{"compound": "triclinic KBiTi₂O₆", "space_group": "P1", "method": "r2SCAN meta-GGA", "mean atomic volume [Å³ per atom]": 12.4}
{"compound": "trigonal CaAlSnH", "space_group": "P3m1", "method": "r²SCAN+rVV10", "mean atomic volume [Å³ per atom]": 20.4}
{"compound": "orthorhombic TaVO₅", "space_group": "Pnma", "method": "r2SCAN meta-GGA", "mean atomic volume [Å³ per atom]": 13.1}
{"compound": "monoclinic K₂ZrSe₃", "space_group": "C2/m", "method": "r2SCAN meta-GGA", "mean atomic volume [Å³ per atom]": 35.2}
{"compound": "AcRh3Ga2", "space_group": "P6/mmm", "method": "r²SCAN+rVV10", "mean atomic volume [Å³ per atom]": 17.8}
{"compound": "cubic LiPtBi", "space_group": "F-43m", "method": "DFT (PBEsol)", "mean atomic volume [Å³ per atom]": 20.9}
{"compound": "hexagonal tantalum carbide", "space_group": "P6₃/mmc", "method": "r2SCAN meta-GGA", "mean atomic volume [Å³ per atom]": 11.4, "measured": "TaC (Fm-3m): volume 11.04 Å³/atom (diffraction)"}
{"compound": "cubic Ba(BH₄)₂", "space_group": "Fm-3m", "method": "r2SCAN meta-GGA", "mean atomic volume [Å³ per atom]": 9.5}